First-principles data

1. SnO2 (P42/nmc, tetragonal): PBEsol average volume per atom 11.4 Å³ per atom; vs observed: SnO2 (P42/mnm): volume 11.92 Å³/atom (diffraction)